Simulation summary

DFT-LDA run on AlBAs2 (P-4m2, #115), C dopant on a B site, 1 in 8 (remark: doubtful) finished: total spin magnetic moment of the cell = 0.087 Bohr magnetons, max. atomic spin moment ms = 0.020 Bohr magnetons
vdW-DF-cx run on Y2Ir4CuP3 (P-4m2, #115) finished: electronic density of states near the Fermi level (within about 0.4 eV) = 0.364 states/eV per atom
r2SCAN meta-GGA run on Ba2AuP (I4/mmm) finished: V/N = 30.5 Å^3/atom
r2SCAN meta-GGA run on CuMgP2O7 (C2/c, #15) finished: magnetic moment per atom = 0.09 μB per atom
DFT (PBEsol) run on InSnBi (I4mm, #107) finished: V/N = 27.6 Å^3/atom
HSE06 hybrid DFT run on Li3AlGa2O6(010) (Cm, #8), 4.6 Å film finished: computed min. direct gap = 4.023 eV
DFT (PBEsol) run on K3SiTe3 (C2/m, #12), B dopant on a Si site, 1 in 4 (remark: doubtful: the moment doesn't fit the electron count, so bands are partly filled on this k-mesh) finished: computed maximum bandgap in the neighbourhood of the Fermi energy = 1.567 eV, computed electronic gap between occupied and empty levels = 0.000 eV
DFT-LDA run on alpha-quartz germania finished: V/N = 12.9 Å^3/atom; vs observed: volume = 13.54 Å³/atom (298 K, diffraction)
PET-OMat-S (machine-learned potential) run on Y2GaSi2 (P4/mbm, #127), neutral Y vacancy defect, 30-atom cell, from the pure elements finished: ΔEf = 3.40 eV
r²SCAN+rVV10 run on TiNi2Al (P6_3/mmc, #194), neutral Ni-on-Ti antisite, 32-atom cell, from the pure elements finished: ΔEf = 2.09 eV
r2SCAN meta-GGA run on HfNb3O6 (R-3, #148), Lu dopant on a Hf site, 1 in 4 (remark: doubtful: the moment doesn't fit the electron count, so bands are partly filled on this k-mesh) finished: total spin magnetic moment of the cell = 0.778 Bohr magnetons, max. atomic spin moment ms = 0.064 Bohr magnetons
vdW-DF3-opt1 run on Ca2MgPt4Ge3 (C222, #21) (remark: doubtful: the cells may differ in a second way, such as a distortion that only some of them made, so their differences needn't come from the stated change) finished: electronic density of states near the Fermi level (within about 0.4 eV) = 0.508 states/eV per atom
DFT (PBEsol) run on CaAu4Cd2 (I4/mmm, #139) finished: V/N = 19.7 Å^3/atom
r²SCAN+rVV10 run on NiCu2Sn4 (R-3m, #166), Fe dopant on a Cu site, 1 in 8 finished: electronic density of states near the Fermi level (within about 0.4 eV) = 0.393 states/eV per atom, electron spin polarization in an energy window around EF = -3.35 %, total spin magnetic moment of the cell = 2.674 Bohr magnetons, max. atomic spin moment ms = 2.614 Bohr magnetons
optPBE-vdW run on YSc2N3 (Pmmn, #59) finished: computed electronic gap between occupied and empty levels = 0.122 eV
DFT-LDA run on AgCuAlInTe4 (I-4) finished: V/N = 28.6 Å^3/atom